Q: What does MACE-MPA-0 (machine-learned potential) give for cerium monoxide (CeO) (R3m) (remark: not the ground state)?
A: The average volume per atom is 20.0 Å³/atom.

Q: What does MACE-MPA-0 (machine-learned potential) give for InAuO (Cmme) ((001)-plane biaxial strain: -1.5%)?
A: The average volume per atom is 21.5 Å³/atom.

Q: What does AM05 give for SrInAl2As (P3m1)?
A: The average volume per atom is 25.3 Å³/atom.

Q: What does optB88-vdW give for platinum disulfide (PtS2) (P-3m1) (remark: doubtful: it relaxed to a cell whose proportions differ from the given one's by over 8%)?
A: The average volume per atom is 18.9 Å³/atom.
When PtS2 (P-3m1) is measured, the volume is 18.26 Å³/atom (diffraction).

Q: What does DFT (PBEsol) give for Cd3ZnSe4 (Cm) ((010)-plane biaxial strain: -1%)?
A: The average volume per atom is 26.5 Å³/atom.

Q: What does PET-OMAD-S (machine-learned potential) give for indium (In) (Pm-3m)?
A: The average volume per atom is 27.4 Å³/atom.
As measured, In (I4/mmm) has a volume of 25.49 Å³/atom (diffraction).

Task: estimate the DFT-LDA result for HgAg3 (Pm-3m).
Answer: average volume per atom 17.0 Å³/atom

Task: estimate the DFT (PBEsol) result for PbB2CGe (Ima2) (under 9 GPa).
Answer: average volume per atom 14.0 Å³/atom

Task: estimate the DFT-LDA result for Ga5Sb2As3 (I-4m2).
Answer: average volume per atom 24.3 Å³/atom

Task: estimate the DFT (PBE) result for TaNbN2 (Imm2).
Answer: average volume per atom 10.9 Å³/atom

Task: estimate the r2SCAN meta-GGA result for HfNb5C3N3 (Cm).
Answer: average volume per atom 11.2 Å³/atom

Task: estimate the rigid-ion Morse (force field) result for titanium orthosilicate (TiSiO4) (I-4).
Answer: average volume per atom 20.0 Å³/atom

Q: What does MACE-MPA-0 (machine-learned potential) give for CdZn3O4 (Pm)?
A: The average volume per atom is 13.4 Å³/atom.

Task: estimate the DFT (PBEsol) result for In4AlAs5 (Cm) (under uniaxial strain of -1.5% in the [010] direction).
Answer: average volume per atom 26.9 Å³/atom

Task: estimate the DFT (PBEsol) result for wurtzite mercury telluride ((11-20)-plane biaxial strain: -0.75%).
Answer: average volume per atom 35.4 Å³/atom
Measurements on unstrained HgTe (F-43m) find a volume of 33.50 Å³/atom (diffraction).

Q: What does DFT-LDA give for tungsten hexachloride (WCl6) (Im-3m) ((001)-plane biaxial strain: +1%)?
A: The average volume per atom is 31.8 Å³/atom.
In the lab, unstrained WCl6 (R-3) shows a volume of 25.50 Å³/atom (diffraction).

Task: estimate the optB88-vdW result for InGaAlSb3 (P3m1).
Answer: average volume per atom 32.6 Å³/atom

Q: What does DFT (PBEsol) give for α-quartz silica (P3221) ((0001)-plane biaxial strain: +1%)?
A: The average volume per atom is 13.1 Å³/atom.
Measurements on unstrained SiO2 (P3221) find a volume of 12.58 Å³/atom (298 K, diffraction).

Task: estimate the GFN1-xTB (tight binding) result for In3GaN4 (Pm) ((010)-plane biaxial strain: +2%).
Answer: average volume per atom 16.4 Å³/atom

Task: estimate the DFT (PBEsol) result for BiCu3S3 (R-3).
Answer: average volume per atom 18.0 Å³/atom
Experiment gives BiCu3S3 (P212121) a volume of 19.26 Å³/atom (diffraction).

Task: estimate the PET-OMat-S (machine-learned potential) result for FeCoPd2B2 (Fmm2).
Answer: average volume per atom 10.6 Å³/atom

Task: estimate the vdW-DF2 result for CsPbI3 (P4/mbm) (-4.5% biaxial strain in the (001) plane).
Answer: average volume per atom 49.1 Å³/atom
When unstrained CsPbI3 (Pnma) is measured, the volume is 44.51 Å³/atom (295 K, diffraction).

Q: What does DFT (PBE) give for CdHgSe2 (P-4m2) ((001)-plane biaxial strain: -3%)?
A: The average volume per atom is 29.7 Å³/atom.

Task: estimate the MACE-MPA-0 (machine-learned potential) result for NbRu2Al (P4/mmm) (under uniaxial strain of -1.2% in the [100] direction).
Answer: average volume per atom 14.9 Å³/atom
In experiments on unstrained NbRu2Al (Fm-3m), the volume is 14.43 Å³/atom (diffraction).